Compound  Space group  System  Method  Remark  Result  measured
NbCrGe  P3m1  -  SevenNet-l3i5 (machine-learned potential)  doubtful: it relaxed to a cell whose proportions differ from the given one's by over 8%  lowest optical phonon at the zone centre (negative if imaginary) 71.27 cm⁻¹  -
ZrNbO4  P21212, #18  -  SevenNet-l3i5 (machine-learned potential)  -  energy of formation -2.81 eV/atom  -
Zn4ZrSb2As2  P4/mmm, #123  biaxial ε_∥ = +3%, (001) plane  PET-OMAD-S (machine-learned potential)  -  volume 22.6 Å³/atom  -
KYSn2O6  Amm2  -  DFT-PBEsol  -  volume 13.2 Å³/atom  -
YAlO3  R-3c, #167  biaxial ε_∥ = +2.25%, (0001) plane  DFT-PBE  -  energy relative to the unstrained cell 14.79 meV/atom; mean in-plane stress, positive in tension 9.679 GPa  -
WPtSi  Pnma, #62  -  PET-OMAD-S (machine-learned potential)  -  shear modulus (Hill average) 77.19 GPa; Young's modulus (Hill average) 209.8 GPa  -
Sc3Al2N5  R-3m, #166  biaxial ε_∥ = +1.6%, (0001) plane  DFT-PBE  -  mean electron mass 0.35 m_e  -
NiPd  R-3m, #166  -  DFT-PBEsol  -  volume 12.7 Å³/atom  -
PdSn4  Ccce, #68  under uniaxial strain of -1.5% in the [001] direction, other dimensions fixed  DFT-PBE  -  density of states within about 0.2 eV of the Fermi level 0.362 states/eV per atom; energy relative to the unstrained cell 1.751 meV/atom; uniaxial stress, positive in tension -1.247 GPa  -
Ge3Si13  Cm, #8  biaxial ε_∥ = +0.8%, (001) plane  Tersoff (force field)  -  energy relative to the unstrained cell 1.384 meV/atom; mean in-plane stress, positive in tension 1.336 GPa  -
Sc2O3  R3m, #160  ε_[11-20] = +1.2%, uniaxial  DFT-PBE  -  volume 12.6 Å³/atom  unstrained Sc2O3 (Ia-3): volume 11.89 Å³/atom (296 K, diffraction)
Zr5C2N3  R-3m, #166  -  DFT-PBEsol  -  energy of formation -1.57 eV/atom  -